Simulation summary

WC gives TiWNbC3 (space group P3m1) (remark: doubtful: it includes the strain energy of another functional's geometry) an E_f of -0.52 eV per atom.
DFT (PBEsol) gives TaP (tantalum phosphide) (space group I4_1md) a volume per atom of 15.5 Å^3/atom.
r2SCAN+D3(BJ) gives BaAs2H8 (space group C2/m) a volume per atom of 15.0 Å^3/atom.
DFT (r2SCAN) predicts that Hf6CoSe2 (space group P-62m) (+0.8% uniaxial strain along [1-100]) has a volume per atom of 18.7 Å^3/atom.
DFT (PBEsol) predicts that Co3Ga (space group I4/mmm) (with the lattice vectors of Rh3Ga) has a nearest-neighbor distance averaged over all atoms of 2.670 angstrom and an average Co-site bond length (12 nearest neighbors) of 2.685 angstrom.
PET-OMat-S (machine-learned potential) predicts that NaLiCoS2 (space group Cm) has a GH of 24.56 GPa, an E_VRH of 60.98 GPa, a maximum phonon frequency at Γ (simulation cell) of 452.8 1/cm, a ν (Hill average) of 0.241, a speed of sound (longitudinal, polycrystalline) of 5.021 km/s and a transverse elastic wave velocity in the polycrystal of 2.932 km/s.
hybrid DFT (HSE06) gives HfCu2Zn (space group P4/mmm) a mean density of states in a window of roughly ±0.2 eV centred on EF of 0.534 states/eV per atom, an avg. Fermi velocity vF of 5.498 10⁵ m/s, a C11 of 109.5 GPa, a C12 of 111.7 GPa, a C13 of 108.4 GPa and a C33 of 149.1 GPa.
DFT (PBEsol) gives FeNiF6 (space group R-3) (8 GPa) a volume per atom of 10.1 Å^3/atom.
r2SCAN+SOC predicts that ZrNi2Si2 (space group I4/mmm) (ε_biax = -1% in the (100) plane) has a theoretical energy gap of 0.00 eV.
DFT (r2SCAN) predicts that CeN (cerium nitride) (space group Fm-3m) (ε_biax = -0.5% in the (111) plane) has an avg. Fermi velocity vF of 2.366 10⁵ m/s, a strain energy per atom of 0.894 meV per atom and an average in-plane stress (tensile positive) of -1.426 GPa.
r2SCAN+D3(BJ) predicts that COS (space group R3m) (at 0.5 GPa) (remark: without LO-TO splitting) has an ω_max(Γ) of 2053 1/cm. As measured, COS (R3m) has a highest zone-centre phonon of 2004 cm⁻¹ (film, 65 K, infrared transmission at normal incidence).
DFT (r2SCAN) gives Na2TlSbO4 (space group I-42m) an E_f of -1.54 eV per atom.
optB88-vdW predicts that C5H3I2N (space group Fmm2) has a theoretical energy gap of 2.76 eV.
DFT (PBEsol) gives MgGa2Te4 (space group I422) (4 GPa) a reflectivity R(λ = 589 nm) of 48.66 %, a refractive index n (λ = 589 nm) of 4.749, an Im(ñ) at 589 nm of 1.987, a refractive index n (λ = 193 nm) of 1.168 and an Im(ñ) at 193 nm of 2.383.
PBEsol+DMFT predicts that FeB2 (space group Pmmn) has a theoretical energy gap of 0.00 eV.
DFT (PBEsol) gives Ga6AlP6As (space group R3m) a harmonic mean of the directional hole effective masses of 0.241 m0.